{"formula": "Ge1 Rh2 Ti1", "sg": "Fm-3m", "xc": "vdW-DF3-opt2", "volume [Å³/atom]": 14.3}
{"formula": "C14H18Br2At2N2", "sg": "P-1", "case": "-1.5% uniaxial strain along [100]", "xc": "r²SCAN", "hole mass (harmonic mean over directions) [m_e]": 4.435}
{"formula": "Cl6 K2 Sc1 Tl1", "sg": "R3", "xc": "PBEsol", "energy of formation [eV/atom]": -1.90}
{"formula": "Pd1 Ta6 V2", "sg": "Immm", "case": "+1.5% uniaxial strain along [010]", "xc": "vdW-DF-C09", "theoretical band gap [eV]": 0.00}
{"formula": "Cd3 S1 Se3 Sn2 Te1", "sg": "Cm", "case": "on the lattice of Cd3Zn2Se3TeS", "xc": "PBEsol", "remark": "doubtful", "mean electron mass [m_e]": 0.22}
{"formula": "ditungsten nitride", "sg": "P-31m", "xc": "r2SCAN+rVV10", "energy of formation [eV/atom]": -0.09, "measured": "W2N (Fm-3m): formation enthalpy -71.13 kJ/mol (298 K)"}
{"formula": "S2 Se2 Te2 Zr3", "sg": "P-3m1", "case": "+1% biaxial strain in the (0001) plane", "xc": "HSEsol", "theoretical smallest direct gap [eV]": 0.788}
{"formula": "Nb7 Ta2", "sg": "C2/m", "xc": "HSE06", "energy of formation [eV/atom]": 0.00}
{"formula": "In1 Pt2 Sb1 Ti2", "sg": "I-42d", "xc": "PBEsol", "energy of formation [eV/atom]": -0.77}
{"formula": "I6 Sn1 Sr2", "sg": "R-3m", "case": "at 2 GPa", "xc": "HLE17", "theoretical smallest direct gap [eV]": 2.742}
{"formula": "Ba4Mg3Zn", "sg": "P4/mmm", "case": "+2.4% biaxial strain in the (001) plane, other dimensions held", "xc": "LDA", "density of states within about 0.2 eV of the Fermi level [states/eV per atom]": 0.827, "energy relative to the unstrained cell [meV/atom]": 5.970, "mean in-plane stress, positive in tension [GPa]": 1.033}
{"formula": "Ag6 Pd2 Ru1", "sg": "Immm", "xc": "PBEsol+DMFT", "largest lasting moment of a d shell in the paramagnet [μB]": 1.526, "largest instantaneous moment of a d shell [μB]": 1.974, "mass enhancement of the quasiparticles": 2.581}
{"formula": "As2 La2 Ni2 Si1 Sn1", "sg": "P4mm", "xc": "r²SCAN", "bulk modulus [GPa]": 76}
{"formula": "marcasite iron disulphide", "case": "-1.2% uniaxial strain along [010]", "xc": "r²SCAN", "volume [Å³/atom]": 13.3, "measured": "unstrained FeS2 (Pnnm): volume 13.61 Å³/atom (diffraction)"}
{"formula": "Co4 Pt3", "sg": "I4/mmm", "xc": "LDA", "net moment [μB/atom]": 1.10}
{"formula": "Ag1 Co1", "sg": "R-3m", "case": "spins alternating (0001) planes", "xc": "HSE06", "theoretical band gap [eV]": 0.00}
{"formula": "Sc1 Si1 Sm1", "sg": "I4/mmm", "case": "on the lattice of LuScSi", "xc": "PBEsol", "mean distance to the nearest neighbour [Å]": 2.823, "mean distance from the Sm site to its 13 nearest neighbours [Å]": 3.303}
{"formula": "Al2 Ga1 N6 Sc3", "sg": "Cm", "case": "+1.6% uniaxial strain along [001], other dimensions held", "xc": "HSE06", "theoretical smallest direct gap [eV]": 3.810}
{"formula": "MnP-type palladium monosilicide", "sg": "Pnma", "xc": "HSE06", "theoretical band gap [eV]": 0.00, "measured": "band gap 0 eV (B31, a metal, no gap)"}
{"formula": "Al1 Cu4 Mg3", "sg": "I4/mmm", "xc": "r²SCAN", "energy of formation [eV/atom]": -0.13}
{"formula": "C2 N2 Ni1 S1 Se1", "sg": "Cm", "case": "spins parallel", "xc": "revM06", "net moment [μB/atom]": 0.29}
{"formula": "carbon tetrabromide", "sg": "I-42m", "case": "at 1 GPa", "xc": "rVV10", "hole mass (harmonic mean over directions) [m_e]": 1.138}
{"formula": "iron palladium", "sg": "R-3m", "xc": "SevenNet-l3i5 (machine-learned potential)", "remark": "without LO-TO splitting", "top optical phonon [cm-1]": 170}
{"formula": "At1 Br2 I1", "sg": "Cmc2_1", "xc": "rVV10", "energy of formation [eV/atom]": -0.45}